First-principles data

gallium(II) bromide [P3̄m1] | rev-vdW-DF2 | V/N 27.0 Å³/atom
Au₆InSn [Fmmm] | PET-MAD-S 1.6 (machine-learned potential) | V/N 19.3 Å³/atom
CuAgSbO₃ [Pc] | DFT (PBEsol) | V/N 13.1 Å³/atom
PtRhNiAl₃ [P4mm] | HSE06 hybrid DFT | V/N 13.1 Å³/atom
PbCd₂Se₂Te [P3m1] | DFT (PBEsol) | V/N 25.8 Å³/atom
Au₂SnSb₂ [R3̄m], biaxially strained by -1.5% in the (0001) plane | DFT (PBEsol) | V/N 23.4 Å³/atom
KInI₃ [R3̄] | SevenNet-l3i5 (machine-learned potential) | V/N 47.9 Å³/atom
KLuTe₂ [R3̄m] | r2SCAN meta-GGA | V/N 34.4 Å³/atom
DyCo₃B₂ [P6/mmm] | DFT (PBEsol) | V/N 10.4 Å³/atom [experiment: volume = 11.13 Å³/atom (diffraction)]
4H-germanium | SevenNet-l3i5 (machine-learned potential) | V/N 23.8 Å³/atom [experiment: Ge (Fd-3m): volume = 22.64 Å³/atom (298 K, diffraction)]
xenon(II) fluoride [I4/mmm], at 8 GPa | HSE06+D3 | V/N 16.6 Å³/atom
Sn₃PtS₆Se₂ [C2/m] | r2SCAN+rVV10 | V/N 22.7 Å³/atom
TiFe2Si [Fm-3m] | r2SCAN meta-GGA | V/N 11.4 Å³/atom
PdNi₃ [I4/mmm] | DFT (PBEsol) | V/N 11.5 Å³/atom
Hf3Ru [Pm-3n] | DFT-LDA | V/N 18.1 Å³/atom
LaPt₂Ga [P6₃/mmc] | r2SCAN meta-GGA | V/N 20.8 Å³/atom